At the PET-OMat-S (machine-learned potential) level, Sn2WReS8 (Pmm2) shows a GH of 16.73 GPa, a Young's modulus E in the Hill approximation of 43.90 GPa, a Poisson's ratio (Hill) of 0.312, a longitudinal wave speed cL in a polycrystal of 3.310 km s⁻¹, a polycrystalline shear wave velocity of 1.730 km s⁻¹ and a ΘD (elastic) of 207.6 K.
As measured, MgZn2O3 (alloy, P63mc) has a band gap of 3.99 eV (film, optical transmission). At the LDA level, MgZn2O3 (P63mc, No. 186) shows a calculated electronic band gap of 1.24 eV.
According to HSE06, KLaTi2O6 (Amm2, No. 38) has a calculated electronic band gap of 3.52 eV.
At the GW (G0W0 from PBE) level, PbSiP2 (P3m1) shows a calculated minimum direct energy gap of 1.663 eV.
At the r²SCAN level, RuIr3Ni2Si3 (P3m1, No. 156) shows a cell volume per atom of 14.2 Å³ per atom.
According to r²SCAN, AuIn2Sn2 (C2/c) (+3.6% uniaxial strain along [001]) (remark: doubtful) has a total energy per atom referenced to zero strain of 3.869 meV atom⁻¹.
According to PBEsol, ordered Cd0.5Zn0.5O (R3m, No. 160) has a cell volume per atom of 13.8 Å³ per atom.
At the MS2 level, In3GaSe2S2 (R3m) (+2.4% biaxial strain in the (0001) plane) shows a calculated electronic band gap of 0.49 eV.
According to r2SCAN+D3(BJ), Cd2SnZnO4 (Pm, No. 6) (+2.4% biaxial strain in the (001) plane) has an a-axis length of 5.951 Å, a cell length b of 3.502 Å, a cell length c of 5.704 Å, a ρ of 6.612 g/cm^3, a mean nearest-neighbour distance of 2.060 Å and a distance from zinc to the closest atom in its first coordination shell of 1.929 Å.
According to r2SCAN+rVV10, MoReS2Te2 (Imm2) (+2.4% biaxial strain in the (001) plane) (remark: doubtful: the average over energy may be far from the value at the Fermi level itself, and can even change the other way) has a D(E) averaged from about 0.4 eV below to about 0.4 eV above EF of 0.412 states/eV per atom.
At the PBEsol level, RuCuAl2 (P4/mmm, No. 123) shows a lowest Γ-point phonon frequency excluding acoustic modes (imaginary reported as negative) of 147.7 cm⁻¹.
At the PBE+D3(BJ) level, Ga4TeSe2S (P3m1, No. 156) shows a hole eff. mass (directional harmonic avg.) of 0.270 m_e, a GH of 19.42 GPa, a Young's modulus E in the Hill approximation of 48.14 GPa, a single-crystal elastic constant C11 of 87.70 GPa and a single-crystal elastic constant C12 of 24.60 GPa.